In, (0001)-oriented film, with a thickness of about 14 Å; GGA-PBEsol; computed VBM–CBM gap 0.00 eV
AlTaO4 (space group Pbcn), (010) surface, 16.9 Å film; HSE06@PBE; computed VBM–CBM gap 5.23 eV
2H-PbI₂, 2D slab, 1-layer; GGA-PBEsol; computed VBM–CBM gap 2.50 eV [measured: bulk PbI2 (P-3m1): band gap 2.3 eV]
tetragonal InAlZnSe₄ (space group I4̄); HSE06@PBE; computed VBM–CBM gap 2.27 eV
rhombohedral TlScSe₂ (space group R3̄m); GGA-PBEsol; computed VBM–CBM gap 0.32 eV
tetragonal SnPbO₂ (space group P4mm), 2D slab, 2-layer stack; LDA (VWN); computed VBM–CBM gap 1.24 eV
monoclinic NiCoFe₂ (space group Cm), (010)-oriented surface, film thickness 3.8 Å; r²SCAN+rVV10; computed VBM–CBM gap 0.00 eV
tetragonal MnNaP (space group P4/nmm), (100)-oriented surface, film thickness 7.5 Å; GGA-PBE; computed VBM–CBM gap 0.00 eV
cubic Sn (space group Ia3̄), (110)-oriented surface, 8.4 Å slab, dangling bonds saturated with H; GGA-PBEsol (remark: doubtful: the gap is so narrow that the bands may be crossed or inverted); computed VBM–CBM gap 0.14 eV [measured: bulk Sn (Fd-3m): band gap 0 eV (at an unstated temperature)]
monoclinic BiLiCl₄ (space group C2/m), 2D slab, 1-layer; PBE+D3(BJ); computed VBM–CBM gap 2.92 eV
orthorhombic Hf₂SnSiO₈ (space group Imm2); HSE06@PBE; computed VBM–CBM gap 4.37 eV
hexagonal-diamond Ge, (0001)-oriented surface, 13.2 Å slab, dangling bonds saturated with H; HSE03; computed VBM–CBM gap 0.62 eV
hexagonal Cu₂AgCo (space group P6̄m2); r²SCAN; computed VBM–CBM gap 0.00 eV
β-GaSe, 2D slab, 3-layer stack; r²SCAN; computed VBM–CBM gap 1.88 eV [measured: GaSe (P63/mmc): band gap 2.3 eV (film, 3 layers, 77 K, scanning tunnelling spectroscopy)]
tetragonal Nb₂Ti₃N₅ (space group I4/mmm), (110)-oriented surface, film thickness 6.4 Å; GGA-PBEsol; computed VBM–CBM gap 0.00 eV
Rb5Ca2As3 (space group I4/mmm); RPBE (remark: doubtful: the gap is so narrow that the bands may be crossed or inverted); computed VBM–CBM gap 0.14 eV
CsI, (110)-oriented film, around 11 angstroms thick, outermost cesium swapped out for potassium; HSEsol; computed VBM–CBM gap 4.23 eV
monoclinic ordered InTe₀.₅Se₀.₅ (space group Cm), 2D slab, 1-layer; HSE06@PBE; computed VBM–CBM gap 2.09 eV
tetragonal Bi₂O₂Se (space group I4/mmm); PBE0@PBE; computed VBM–CBM gap 1.84 eV
TiO2 (space group Pnma), (001) surface, 13.5 Å film; GGA-PBEsol; computed VBM–CBM gap 2.64 eV [measured: bulk TiO2 (phase not stated): band gap 3.2 eV (pure)]
monoclinic HfZnO₂F₂ (space group Cm); HSE06@PBE; computed VBM–CBM gap 5.48 eV
rhombohedral BiSnSbTe₄ (space group R3m), 2D slab, 2-layer stack; HSE06@PBE; computed VBM–CBM gap 0.70 eV
cubic K₂Te (space group Fm3̄m); HSE06@PBE; computed VBM–CBM gap 2.85 eV
rhombohedral AlYO₃ (space group R3̄c); GW (G0W0 from PBE); computed VBM–CBM gap 7.06 eV